Calculated properties

With r2SCAN, we obtain for Cs3NbSe3Te (space group R3m) a one-third of the trace of the high-frequency dielectric tensor of 3.984, a long-wavelength refractive index n∞ averaged over polarisation directions of 1.996 and a birefringence Δn (ne − no) of 0.029. Calculations on Pt5Ag3 (space group Cmmm) with HSE06 yield a bulk modulus B of 188 GPa. Calculations on NaLaIn2Br6 (space group R3) with DD-RSH-CAM yield a calculated direct band gap of 5.228 eV. Calculations on Cs3La3Te2S4 (space group P1) with RS-DDH yield a calculated bandgap energy of 3.43 eV. Calculations on Al2In2PAsSb2 (space group Fmm2) (uniaxial strain ∥ [100]: +2%) with HSE06 yield an a-axis length of 8.682 Å, a cell length b of 8.620 Å, a c-axis length of 12.05 Å, a ρ of 4.664 g/cm3, an average nearest-neighbor distance of 2.547 Å and a shortest P nearest-neighbour distance of 2.452 Å. With PBEsol, we obtain for SrAgP (space group P63/mmc) a volume per atom of 22.5 Å3/atom. Experiment gives SrAgP (P63/mmc) a volume of 23.09 Å³/atom (diffraction). Calculations on Tl2PdHgCl6 (space group C2/m) ([001], [010] shear strain component = +4.5%) with B3PW91 yield a calculated direct band gap of 3.254 eV. With B3LYP, we obtain for B8 barium monoxide (uniaxial strain ∥ [1-100]: +1.2%) a frequency of the lowest Γ-point optical mode (negative values denote imaginary frequencies) of 72.51 1/cm. With LDA, we obtain for CaVO2 (space group R-3m) (remark: not the ground state) a DOS within ~0.2 eV of EF of 0.936 states/eV per atom, an avg. Fermi velocity vF of 1.725 10⁵ m/s, a near-EF spin polarization of 56.14 % and a max. atomic spin moment ms of 1.311 μ_B. Calculations on In2Ti2O7 (space group C2/m) ((001) biaxial strain, ε = -1%) with PBEsol yield a volume per atom of 13.5 Å3/atom. With r2SCAN, we obtain for Cs2O8IBr (space group I-4m2) a formation energy per atom of -0.62 eV/atom. With PBEsol on HSE06 bands+SOC, we obtain for LiSrP (space group P-6m2) an orientation-averaged electron mobility at room temperature of 24.78 cm²/Vs, a basal-plane component of the electron mobility tensor at room temperature of 22.26 cm²/Vs, a mobility of electrons parallel to the c axis at room temperature of 29.83 cm²/Vs, a μh (300 K, directional average) of 34.30 cm²/Vs, an in-plane (ab) hole mobility at room temperature of 43.16 cm²/Vs and a c-axis hole mobility at room temperature of 16.58 cm²/Vs.